| Compound | Symmetry | System | experimental value | Functional | Remark | Result |
|---|---|---|---|---|---|---|
| ZrSb<sub>2</sub>O<sub>6</sub>F<sub>2</sub> | P-3m1 | - | - | DSH | - | computed min. direct gap 5.542 eV |
| InGa<sub>2</sub>Al<sub>3</sub>As<sub>6</sub> | P3m1 | uniaxially strained by +1.6% along [11-20], zero transverse strain | - | DD-r²SCANH | - | computed min. direct gap 1.272 eV |
| CdSe | Fm-3m | - | CdSe (P63mc): band gap 1.75 eV (n-type) | HSE03 | doubtful | computed min. direct gap 1.612 eV |
| ScY<sub>2</sub>Ga<sub>2</sub>N<sub>5</sub> | Imm2 | - | - | mTASK | - | computed min. direct gap 2.752 eV |
| CsNa<sub>2</sub>AsO<sub>4</sub> | I-42m | - | - | DFT-HSE06 | - | computed min. direct gap 5.176 eV |
| Ge<sub>7</sub>Si<sub>5</sub> | Pm | - | - | HSE12s | - | computed min. direct gap 1.053 eV |
| CsNa<sub>2</sub>P | R3m | in the unit cell of CsNa<sub>2</sub>As | - | HSE12s | - | computed min. direct gap 0.587 eV |
| C<sub>10</sub>H<sub>8</sub> | P2<sub>1</sub>/c | under 1.5 GPa | C10H8 (P21/c) at ambient pressure: optical gap 3.9 eV (lowest singlet exciton) | SCC-DFTB+LJ (tight binding) | - | computed min. direct gap 3.497 eV |
| K<sub>2</sub>SnSeTe | P2<sub>1</sub>/m | - | - | DFT-HSE06 | - | computed min. direct gap 1.575 eV; median optical transition energy 3.857 eV |
| orthorhombic BaSiO<sub>3</sub> | - | - | - | DD-r²SCANH | - | computed min. direct gap 8.267 eV |
| C<sub>10</sub>H<sub>8</sub>Br<sub>2</sub>Cl<sub>2</sub>Sb<sub>2</sub>Pt | P-1 | - | - | HSE06+D3(BJ) | - | computed min. direct gap 0.709 eV |
| CdSiN<sub>2</sub> | I-42d | (001) plane strained biaxially by -1.2% | - | DFT-HSE06 | - | computed min. direct gap 3.735 eV; reciprocal of the direction-averaged inverse hole effective mass 0.970 m_e; total energy per atom referenced to zero strain 2.494 meV/atom; average in-plane normal stress (+ tensile, − compressive) -2.792 GPa |
| InAlS<sub>2</sub>Se | Cmc2<sub>1</sub> | (010) plane strained biaxially by +1.5% | - | HSE06+D3 | - | computed min. direct gap 2.645 eV; total energy per atom referenced to zero strain 4.018 meV/atom; average in-plane normal stress (+ tensile, − compressive) 1.863 GPa |
| MgCN<sub>2</sub> | R-3m | - | - | B3LYP | - | computed min. direct gap 6.319 eV |
| Ba<sub>2</sub>Ca<sub>2</sub>Sb<sub>2</sub>Se | I4/mmm | - | - | DFT-HSE06 | - | computed min. direct gap 1.140 eV; reciprocal of the direction-averaged inverse hole effective mass 0.451 m_e |
| AgGaS<sub>2</sub> | P3m1 | - | AgGaS2 (chalcopyrite, I-42d): band gap 2.68 eV | DFT-HSE06 | - | computed min. direct gap 2.101 eV |
| InAl<sub>5</sub>P<sub>2</sub>As<sub>4</sub> | Cm | - | - | HSEsol | - | computed min. direct gap 2.204 eV |
| C2H6Cd | P21/c | +2.25% shear strain between [010] and [100] | - | HSE06+D3 | - | computed min. direct gap 4.968 eV; total energy per atom referenced to zero strain 0.061 meV/atom; shearing stress 0.089 GPa |
| Li2Lu2Pd2PbSi | R3m | - | - | SCAN0 | - | computed min. direct gap 1.795 eV |
| In<sub>4</sub>Si<sub>3</sub>GeO<sub>14</sub> | R-3m | - | - | DFT-HSE06 | - | computed min. direct gap 3.920 eV; median optical transition energy 12.77 eV |
| GaSbSe | Cm | - | - | r²SCAN+rVV10 | - | computed min. direct gap 1.699 eV |
| TaCoSi | R-3m | - | - | DFT-PBEsol | doubtful: the gap is so narrow that the bands may be crossed or inverted | computed min. direct gap 0.111 eV |
| Li<sub>2</sub>CdSiS<sub>3</sub>Te | Cm | - | - | DFT-HSE06 | - | computed min. direct gap 2.931 eV; reciprocal of the direction-averaged inverse hole effective mass 0.977 m_e |
| In<sub>2</sub>B<sub>3</sub>N<sub>5</sub> | I-4m2 | under 2 GPa | - | DFT-HSE06 | - | computed min. direct gap 1.724 eV |